DFT results

crystal, symmetry, method, average volume per atom [A^3/atom], observed
AlCrO6Sb, No. 12, r²SCAN+U, 10.0, -
ordered Sr0.5Ca0.5F2, No. 166, r2SCAN, 14.8, -
LuPt2In, Imm2, r2SCAN, 18.6, -
CsNbSe3, Cmc21, r²SCAN+rVV10, 30.2, -
Li8Al, I4/mmm, PBE, 18.6, -
F5LaOV2, No. 43, r2SCAN, 14.5, -
CrVF5, C2/c, r²SCAN+U, 13.1, -
Ca4Co9La2Ni4Sb, No. 140, r2SCAN, 18.6, -
Rb5Ag2F8, Immm, PBE, 23.0, -
Al2B3Mn3O12, No. 230, r²SCAN+U, 8.2, -
F2Mn2OSe2Sr2, No. 139, r2SCAN, 18.0, -
H7Mg2Mn, No. 111, r2SCAN, 7.3, -
lutetium bromide (LuBr3), No. 148, r²SCAN+D4, 33.5, -
Si2Sm7Tl6, No. 65, r2SCAN, 26.8, -
Ba2FeMoO6, I4/mmm, r²SCAN+U, 13.5, Ba2FeMoO6 (Fm-3m): volume = 13.13 Å³/atom (diffraction)
ClN3SZr3, No. 166, r²SCAN+rVV10, 15.5, -
As3POS5, P21/m, r²SCAN+D4, 24.1, -
Fe2Ga5, No. 127, r2SCAN, 14.5, -
CH3I, Pnma, r²SCAN+D4, 15.6, -
B2F7K, No. 18, PBE, 20.1, -
CuNpO4, No. 14, r2SCAN, 12.8, -
Sc3Zr3N2S4, P3m1, r2SCAN, 15.6, -
Al4Mn3Ni8Zn, No. 123, r2SCAN, 11.9, -
As2Cs2Pd, No. 63, r²SCAN+rVV10, 31.6, -